PET-MAD-S 1.6 (machine-learned potential) predicts that fluorite-type CoSi₂ (Fm3̄m, No. 225) has an atomic volume of 12.5 A^3/atom. As measured, it has a volume of 12.87 Å³/atom (diffraction).
SCAN gives HfZr3CN3 (P3m1) (+1.5% shear strain between [1-100] and [0001]) a calculated energy band gap of 0.00 eV.
PET-OMat-S (machine-learned potential) predicts that gallium scandium aluminum nitride (GaScAlN₃) (I4mm, No. 107) has a shear modulus (VRH average) of 141.7 GPa, a Hill-averaged Young's modulus of 346.9 GPa, an elastic stiffness c11 of 418.5 GPa, an elastic stiffness c12 of 40.01 GPa, an elastic stiffness c13 of 156.9 GPa and an elastic stiffness c33 of 344.6 GPa.
GGA-PBE predicts that hafnium zirconium vanadium nitride (HfZrVN₃) (Imm2, No. 44) (+1% biaxial strain in the (001) plane) has a density of states within about 0.2 eV of the Fermi energy of 0.420 states/eV per atom, a DOS spin polarization near E_F of 24.09 % and a maximum local spin moment of 1.464 μ_B.
SevenNet-l3i5 (machine-learned potential) gives ZnV2P4O14 (P-1) a min. optical phonon freq. at Γ (imag. as negative) of -65.38 cm⁻¹.
GGA-PBEsol gives α-Ti (+1.8% shear strain between [0001] and [1-100]) a calculated energy band gap of 0.00 eV. Experiment gives unstrained Ti (P63/mmc) a band gap of 0 eV (a metal, no gap).
HSE predicts that zirconium titanium oxide (ZrTi₃O₈) (C222, No. 21) (+2.4% shear strain between [100] and [010]) (remark: doubtful: the cells may differ in a second way, such as a distortion that only some of them made, so their differences needn't come from the stated change) has a calculated direct band gap of 3.782 eV.
DFT-LDA gives K2TaBiS6 (P4/mmm) an atomic volume of 25.0 A^3/atom.
DFT-LDA gives HfSi5N8 (I-4) a calculated energy band gap of 3.21 eV.
DFT-LDA gives Si a bulk modulus B of 96 GPa. As measured, it has a bulk modulus of 98 GPa (diamond).
PBE+U gives lutetium europium nickel carbide (Lu₂Eu₂Ni₂C₅) (Pmm2, No. 25) an atomic volume of 15.2 A^3/atom.
PET-OMat-S (machine-learned potential) predicts that intermetallic Co₂Cu₃Al₂ (R3m, No. 160) has a shear modulus (VRH average) of 49.88 GPa, a Hill-averaged Young's modulus of 133.0 GPa, an elastic stiffness c11 of 202.4 GPa, an elastic stiffness c12 of 108.1 GPa, an elastic stiffness c13 of 82.20 GPa and an elastic stiffness c33 of 249.2 GPa.
PET-MAD-S 1.6 (machine-learned potential) predicts that indium gallium aluminum nitride (InGa₃Al₂N₆) (Cm, No. 8) has a min. optical phonon freq. at Γ (imag. as negative) of 113.3 cm⁻¹.
r²SCAN gives a sheet of Ga₂BiSbSe₃Te₃ a calculated direct band gap of 1.045 eV.
GGA-PBEsol predicts that barium strontium titanium oxide (BaSrTi₂O₆) (Fm3̄m, No. 225) (+1.5% uniaxial strain along [111]) has a conduction-band effective mass of 0.56 m0.
DFT-LDA predicts that tin titanium selenide (SnTi₃Se₈) (P4̄, No. 81) has a conduction-band effective mass of 0.44 m0.